PbCdO2 [Pmma] by r²SCAN+rVV10 => computed E_gap 0.00 eV
InSc5N6 [P2/m], +2% [010] uniaxial strain by DFT (PBE) => computed E_gap 0.49 eV
PbZrSr2O6 [Amm2] by DFT (PBE) => computed E_gap 0.96 eV
Nb3W3Zn4 [Amm2] by DFT (PBE) => computed E_gap 0.00 eV
Sn2SSe [Amm2], at the lattice parameters of Pb2SSe by HSE03 => computed E_gap 0.94 eV
Ga3AsBi2 [P3m1] by DFT (PBEsol) => computed E_gap 0.00 eV
HfSi5N8 [I-4], -0.8% [001] uniaxial strain by GFN1-xTB (tight binding) => computed E_gap 2.05 eV
Ge [I4/mmm] by RPBE+SOC => computed E_gap 0.00 eV
TiPbO2Se [P4/mmm], at the lattice parameters of PbTiO2S by DFT (r2SCAN) => computed E_gap 0.00 eV
SnSi3Ge4 [Amm2], uniaxial [010] strain of +2.4%, laterally clamped by hybrid DFT (HSE06) => computed E_gap 0.41 eV
h-BN [P6_3/mmc], -4.5% (0001) biaxial strain, out-of-plane dimension fixed by HSE06@PBE => computed E_gap 5.28 eV [experimental value: unstrained BN (hexagonal, P63/mmc): band gap 6.4 eV (approximate)]
BaPd2SbBi [Pmm2], +2.4% biaxial strain in the (001) plane by DFT (PBE) => computed E_gap 0.00 eV
HfSnSiO6 [P2] by RPBE => computed E_gap 3.51 eV
MoWSi4 [P2], under biaxial strain of +1% in the (100) plane by DFT (PBE) => computed E_gap 0.00 eV
HgZn3Te4 [Amm2] by DFT (PBEsol) => computed E_gap 0.50 eV
MoSeTe [P-6m2], under biaxial strain of +0.75% in the (0001) plane by hybrid DFT (HSE06) => computed E_gap 0.73 eV
MnFeNi6 [P4/mmm], +1.6% biaxial strain in the (001) plane, other dimensions held by DFT (PBE) => computed E_gap 0.00 eV
LiCu3Sn2 [P-3m1] by WC => computed E_gap 0.00 eV
AlInGa2O6 [Cm] by DFT (PBE) => computed E_gap 1.85 eV
tetragonal perovskite TiPbO3, +3% (001) biaxial strain, out-of-plane dimension fixed by r²SCANh => computed E_gap 2.86 eV
GaAl2BSb4 [Pmm2] by vdW-DF-cx (remark: doubtful: the gap is so narrow that the bands may be crossed or inverted) => computed E_gap 0.13 eV
ZnCdMgO3 [Cm], +4.5% [010]/[001] shear strain by PBEsol+U => computed E_gap 1.10 eV
wurtzite CdS [P6_3mc] by DFT (PBEsol) => computed E_gap 1.08 eV [experimental value: band gap 2.41 eV]
ZnCd2Se3 [P3m1] by DFT (r2SCAN) => computed E_gap 1.10 eV [experimental value: ZnCd2Se3 (alloy, P63mc): band gap 1.99 eV (295 K, photoluminescence)]